Q: What does PET-OMat-S (machine-learned potential) give for a substitutional Nb impurity at the Mo site in MoTaSe$_3$Te in P3m1, #156 (sublattice concentration 1/4) (remark: doubtful: it includes the strain energy of another functional's geometry)?
A: The substitutional energy is -0.6 eV.

Task: estimate the DFT-r2SCAN result for the (10$\bar{1}$0) surface of ZnPd$_2$La in P6$_3$/mmc, #194 (3.8 Å slab).
Answer: DOS within ~0.2 eV of E$_F$ 0.631 states/eV per atom

Q: What does DFT-r2SCAN give for GeSi3 in R3m?
A: The average volume per atom is 21 Å3/atom.

Q: What does DFT-PBEsol give for the (11$\bar{2}$0) surface of AuCoMg$_4$Li$_2$ in R$\bar{3}$m, #166 (11.3 Å slab)?
A: The vacuum work function is 3.9 eV.

Task: estimate the HSE06@PBE result for the (110) surface of vacancy-ordered double perovskite SnCs$_2$Cl$_6$ (11.0 Å slab).
Answer: computed energy gap 4.1 eV
Experimentally, bulk SnCs2Cl6 (cubic vacancy-ordered perovskite, Fm-3m) has an optical gap of 4.4 eV (powder, optical absorption).

Task: estimate the DFT-PBEsol result for a neutral O vacancy in alpha-BeSO$_4$ (30-site supercell, all Δμ = 0 relative to the elemental phases) (remark: doubtful: it includes the strain energy of another functional's geometry).
Answer: energy of formation 3.0 eV

Q: What does DFT-PBEsol give for Co$_2$Fe in I4/mmm, #139?
A: The magnetic moment is 1.9 Bohr magnetons per atom.

Task: estimate the DFT-PBE result for TaW6 in Fmmm (remark: doubtful: the average over energy may be far from the value at the Fermi level itself, and can even change the other way).
Answer: DOS within ~0.4 eV of E$_F$ 0.455 states/eV per atom

Task: estimate the PET-OMat-S+D3(BJ) (machine-learned potential) result for neutral antisite P on the Cd sublattice (3-fold site) in Cd$_4$KP$_3$ in R$\bar{3}$m, #166 ((0001) biaxial strain ε = -3%, 32-atom cell, relative to the pure elements).
Answer: energy of formation 1.1 eV

Task: estimate the HSE06@PBE result for the (100) surface of rutile-type SiO$_2$ (6.3 Å slab).
Answer: EA 3.6 eV
Experiment gives SiO2 (amorphous) an electron affinity of 0.9 eV (300 K, approximate).

Task: estimate the DFT-r2SCAN result for the (100) surface of TiMoC in I-4m2 (6.3 Å film).
Answer: vacuum work function 4.0 eV

Q: What does MACE-MPA-0+D3(BJ) (machine-learned potential) give for ordered BiSb$_3$Se$_{0.5}$S$_{2.5}$Te$_3$ in Pm, #6?
A: The formation energy per atom is -0.3 eV atom⁻¹.

Q: What does HSE06@PBE give for the (111) surface of antifluorite Mg2Ge in Fm-3m (3.7 Å film)?
A: The ionization energy is 3.8 eV.

Q: What does DFT (LDA) give for a sheet of BiSbSeTe2 in C2/m (1 layer)?
A: The computed E$_g$ (direct) is 1.115 eV.

Q: What does DFT-PBEsol give for Al$_2$ScInO$_6$ in P2$_1$/c, #14?
A: The minimum atomic pair distance r$_{min}$ is 1.768 Å.

Q: What does rVV10 give for a sheet of MoSeTe in P63mc (2 layers)?
A: The computed E$_g$ (direct) is 0.660 eV.

Q: What does PBE+D3(BJ) give for a freestanding sheet of WCu$_2$S$_2$Se$_2$ in Cmm2, #35 (2-layer)?
A: The cleaving energy is 0.4 J/m^2.

Task: estimate the MACE-MPA-0 (machine-learned potential) result for Pd$_3$K$_2$Te$_4$ in Fddd, #70.
Answer: average volume per atom 31 Å3/atom

Task: estimate the PET-OMAD-S (machine-learned potential) result for ordered In$_{0.5}$Ga$_{0.5}$P$_{0.5}$As$_{0.5}$ in R3m, #160.
Answer: average volume per atom 24 Å3/atom

Task: estimate the PBE0 result for the (001) surface of Ga2Al2SiO8 in C2/m (7.5 Å film).
Answer: ionization energy 8.1 eV

Task: estimate the DFT-HSE06 result for the (001) surface of Si in Ia$\bar{3}$, #206 (10.0 Å layer with hydrogen surface passivation).
Answer: EA 3.7 eV

Q: What does AM05 give for the (10$\bar{1}$0) surface of hexagonal CdTe (12.1 Å slab)?
A: The ionization energy is 5.3 eV.
In the lab, CdTe (F-43m) shows an ionisation energy of 5.9 eV (photoemission threshold).

Q: What does HSE06@PBE give for a substitutional Ge impurity at the Si site in ordered HfSn$_{0.5}$Si$_{0.5}$O$_4$ in I$\bar{4}$m2, #119 (sublattice concentration 1/4)?
A: The computed largest energy gap near the Fermi level is 5.142 eV and the computed energy of the lowest unoccupied state relative to the highest occupied state is 5.142 eV.

Q: What does HSE06@PBE give for the (010) surface of scotlandite (PbSO$_3$) (10.8 Å slab)?
A: The EA is 2.7 eV.

Q: What does DFT-PBE give for NiZr$_2$P in P2$_1$/m, #11?
A: The DOS within ~0.2 eV of E$_F$ is 0.744 states/eV per atom.

Task: estimate the rev-vdW-DF2 result for ordered Sc$_{0.5}$In$_{0.25}$Al$_{0.125}$Ga$_{0.125}$N in Fmm2, #42 (remark: doubtful).
Answer: m$_e$* 0.75 m0

Q: What does MACE-MPA-0+D3(BJ) (machine-learned potential) give for ordered InSb$_{0.5}$P$_{0.5}$ in P$\bar{4}$m2, #115?
A: The Hill-averaged shear modulus G$_H$ is 18.45 GPa, the Hill-averaged Young's modulus is 49.67 GPa, the ΔH$_{mix}$ relative to InSb (F$\bar{4}$3m) and InP (F$\bar{4}$3m) is 33.23 meV atom⁻¹, the ν$_{VRH}$ is 0.346, the polycrystalline P-wave velocity is 3.852 km/s and the transverse elastic wave velocity in the polycrystal is 1.871 km/s.

Task: estimate the DFT-PBEsol result for the (10$\bar{1}$1) surface of AlCoO$_3$ in R$\bar{3}$, #148 (7.9 Å slab) (remark: doubtful).
Answer: minimum atomic pair distance r$_{min}$ 1.713 Å

Q: What does DFT-PBEsol give for neutral antisite P on the Ga sublattice (next to 4 As) in ordered GaP$_{0.25}$As$_{0.75}$ in Amm2, #38 (48-atom simulation cell, -1.5% equibiaxial strain parallel to (001))?
A: The computed energy of the lowest unoccupied state relative to the highest occupied state is 0.000 eV.

Q: What does LDA (VWN) give for a freestanding sheet of WSeTe in P$\bar{3}$m1, #164 (3-layer)?
A: The computed energy gap is 0.7 eV.

Q: What does SevenNet-l3i5 (machine-learned potential) give for a substitutional Li impurity at the Ag site (site 1 of 5) in Sn$_2$CuAg$_5$ in Pm, #6 (sublattice concentration 1/20)?
A: The substitutional energy is -0.8 eV.

Task: estimate the PBE+D3(BJ) result for a substitutional P impurity at the S site in ordered MoS$_{0.5}$Se$_{1.5}$ in P$\bar{6}$m2, #187 (sublattice concentration 1/6).
Answer: substitutional energy 1.5 eV